Computed values

Within r²SCAN, chalcopyrite CuBSe₂ [#122] (-3% [110] uniaxial strain) is found to have a V/N of 16.6 Å³/atom. Within AM05, Cs₂MgH₄ [#139] (ε = +1.6% along [100], all other strain components zero) is found to have a computed electronic band gap of 2.89 eV. Within SCAN, Ba₂AuCu [#225] is found to have a DOS within ~0.2 eV of EF of 0.854 states/eV per atom. Within EAM (force field), Ta₂W₄Mo [#166] (ε = +1.6% along [0001], all other strain components zero) (remark: without LO-TO splitting) is found to have a top zone-centre optical mode of 213 cm-1. Within r²SCAN, HfYB4 [Pmmm] is found to have a theoretical density of 7.859 g/cc, a mean NN distance of 2.074 Å, a length of lattice vector a of 3.205 Å, a b-axis length of 3.647 Å, a c of 5.616 Å and a ⟨d⟩ from the Y site to its 12 NNs of 2.634 Å. TlTaF₆ [#166] was studied in r²SCAN (remark: doubtful: two programs disagree under PBEsol), where its wavenumber of the lowest-lying optical phonon at the Brillouin zone centre (negative if imaginary) equals -45.16 cm-1. La₂PtAu [#123] was studied in HSE06 (remark: doubtful), where its DOS within ~0.2 eV of EF equals 0.670 states/eV per atom and its average Fermi velocity equals 6.175 10⁵ m/s. Within PET-OMat-S (machine-learned potential), EuOH [#166] is found to have a V/N of 14.1 Å³/atom. TiTa₄ [#166] ((0001) plane strained biaxially by -3.6%) was studied in HISS, where its wavenumber of the lowest-lying optical phonon at the Brillouin zone centre (negative if imaginary) equals 86.53 cm-1. Ru₃As₂ [#164] was studied in optB88-vdW, where its enthalpy of formation equals 0.06 eV/atom. BaGa₃Si [#107] was studied in GGA-PBEsol (remark: without LO-TO splitting), where its top zone-centre optical mode equals 305 cm-1. Sr₂Au₄ZnAgAl₄ [#12] (pressure: 2 GPa) was studied in GGA-PBEsol (remark: without LO-TO splitting), where its top zone-centre optical mode equals 314 cm-1. Within HSE06, K2BaTa2O7 [I4/mmm] (at 4 GPa) is found to have a length of lattice vector a of 3.977 Å, a c of 21.59 Å, a theoretical density of 6.704 g/cc, a mean NN distance of 2.126 Å, a shortest O–neighbor distance in the first coordination shell of 1.831 Å and a longest O bond length in the first coordination shell of 2.153 Å. Within EV93, PrMnSi [#129] (in the PrRhSi lattice) is found to have a DOS within ~0.2 eV of EF of 1.794 states/eV per atom, a spin polarization ratio near the Fermi energy of 36.20 % and a maximum site-projected spin moment of 2.061 μ_B. In experiments on unstrained PrMnSi (Pmmn), the ordered moment is 2.86 μB (for Mn, 2 K, neutron powder diffraction). Within PBEsol+U, FrCuO₂ [#63] is found to have an average high-frequency dielectric constant of 4.264 and a n∞ (orientational average) of 2.065. Within r²SCAN, BaCo₂GeP [#107] is found to have a phonon-limited in-plane resistivity ρab at 300 K of 17.59 uOhm cm, a c-axis electron-phonon resistivity at 300 K of 37.94 uOhm cm, an EPC constant λ of 0.233 and a mean free path of electrons at 300 K of 10.28 nm. Within LDA, Ta2MoSi6 [C222] is found to have a DOS within ~0.2 eV of EF of 0.319 states/eV per atom. Within MS-PBEl, TaPt₂ [#71] is found to have a DOS within ~0.2 eV of EF of 0.484 states/eV per atom, an average Fermi velocity of 6.471 10⁵ m/s and an energy per atom referenced to the I4/mmm structure of -18.03 meV/atom. Within LDA+U, ZnO [P42/mnm] is found to have a V/N of 11.2 Å³/atom. In the lab, ZnO (P63mc) shows a volume of 11.80 Å³/atom (diffraction). Within B3PW91, BeCdSe₂ [#115] ((001) plane strained biaxially by -0.5%) is found to have a computed electronic band gap of 2.81 eV. Within r²SCAN, SrLaAg₂Si₂ [#164] (remark: without LO-TO splitting) is found to have a top zone-centre optical mode of 269 cm-1. YSc2GaN4 [Pm] was studied in GW (G₀W₀@PBEsol), where its computed smallest direct gap equals 2.513 eV. SrHfO3 [Cmcm] (+3% biaxial strain in the (010) plane, other dimensions held) was studied in r²SCAN, where its strain energy equals 27.51 meV/atom and its direction-averaged in-plane stress σip (positive for tension) equals 10.15 GPa. In₄Al₂AsSb₅ [#156] (+2% biaxial strain parallel to (0001), zero out-of-plane strain) was studied in HISS, where its computed electronic band gap equals 0.48 eV. InGaBP₃ [#156] (ε = -3% along [0001], all other strain components zero) was studied in GW (G₀W₀@PBEsol), where its computed electronic band gap equals 0.65 eV. Ag₃Zn [#139] was studied in GGA-PBEsol, where its DOS within ~0.2 eV of EF equals 0.272 states/eV per atom, its average Fermi velocity equals 13.26 10⁵ m/s, its ħω_p (directional average) equals 9.090 eV, its free-carrier plasma energy in the ab plane equals 8.992 eV, its free-carrier plasma energy in the c direction equals 9.283 eV and its directionally averaged resistivity–mean free path product equals 8.174 10⁻¹⁶ Ω m². Within PET-OMat-S+D3(BJ) (machine-learned potential), LaTi₂TaO₈ [#119] is found to have an elastic modulus C44 of 31.71 GPa, an isotropic Poisson ratio (VRH) of 0.369, a longitudinal sound velocity vl (polycrystalline) of 6.587 km/s, a polycrystalline shear wave velocity of 3.005 km/s and an elastic-constant Debye temperature TD of 426.8 K. Mg3Hf2Ru [P4/mmm] was studied in GGA-PBEsol (remark: without LO-TO splitting), where its top zone-centre optical mode equals 250 cm-1. Pd₃In₂ [#164] was studied in WC, where its computed electronic band gap equals 0.00 eV. Mg₄CuAg [#123] was studied in HSE06, where its V/N equals 18.8 Å³/atom. Within HSE06, Y₄InGa₃Se₂ [#6] is found to have a computed electronic band gap of 0.00 eV. Zr2Se3Te [P-6m2] (on the lattice of Nb2Se3Te) was studied in MS2, where its DOS within ~0.4 eV of EF equals 0.524 states/eV per atom.